Computed values

formula & symmetry & system & measured & functional & remark & top zone-centre optical mode [1/cm] \\
\hline
tetragonal O$_4$Ru & #121 & - & - & vdW-DF3-opt2 & without LO-TO splitting & 934 \\
tetragonal AgInSc$_2$ & #123 & - & - & BEEF-vdW & without LO-TO splitting & 222 \\
tetragonal Bi$_2$Ga$_4$SeSn & #121 & on the lattice of Ga4SnSb2Se & - & PBEsol & without LO-TO splitting & 223 \\
Rh3CuAl4 & P4/mmm & - & - & MACE-MPA-0 (machine-learned potential) & without LO-TO splitting & 349 \\
tetragonal Se$_3$Sr$_2$ & #109 & at 3 GPa & - & HSE06 & without LO-TO splitting & 274 \\
orthorhombic Pb$_3$SSe$_2$SnTe & #25 & -1% uniaxial strain along [100] & - & PET-OMat-S (machine-learned potential) & without LO-TO splitting & 173 \\
orthorhombic AuI$_2$Rb$_3$ & #71 & - & - & PBEsol & without LO-TO splitting & 85 \\
B2 MnPd & Pm-3m & -2% biaxial strain in the (110) plane & - & r²SCAN & not the ground state; without LO-TO splitting & 232 \\
monoclinic GaMgSe$_2$Te$_2$Tl & #5 & +1.5% shear strain between [001] and [010] & - & HSE06 & without LO-TO splitting & 258 \\
NiAs-type AlAs & - & - & AlAs (zinc blende, F-43m): highest zone-centre phonon 363 cm⁻¹ (Raman) & r²SCAN & without LO-TO splitting & 412 \\
tetragonal Ag$_2$As$_2$Ba & #139 & on the lattice of BaAg2Si2 & - & HSE06 & without LO-TO splitting & 258 \\
monoclinic Be$_2$F$_3$I & #8 & - & - & r2SCAN+D3(BJ) & without LO-TO splitting & 1037 \\